At the DFT-PBE level, LaZr₆S₈ in R3̄ shows a V/N of 22.6 Å³/atom. According to DFT-PBE, PbS in P6₃/m has a V/N of 38.5 Å³/atom. Measurements on PbS (Fm-3m) find a volume of 25.86 Å³/atom (120 K, diffraction). According to r2SCAN+U, Cs₃NiO₂(O₂)₂ in P1̄ has a V/N of 22.7 Å³/atom. According to DFT-r2SCAN, ZrVP in Pnma has a V/N of 15.3 Å³/atom. Experiment gives it a volume of 15.39 Å³/atom (diffraction). At the DFT-r2SCAN level, CsZnF₃ in Pm3̄m shows a V/N of 15.0 Å³/atom. According to r2SCAN+rVV10, Li₂CN₂ in Fdd2 has a V/N of 10.1 Å³/atom. Experimentally, Li2CN2 (I4/mmm) has a volume of 11.78 Å³/atom (diffraction). According to DFT-PBE, V₂ON in R3̄m (NSP calculation) has a V/N of 9.2 Å³/atom. According to DFT-r2SCAN, MnRhIr in P4mm has a V/N of 13.7 Å³/atom.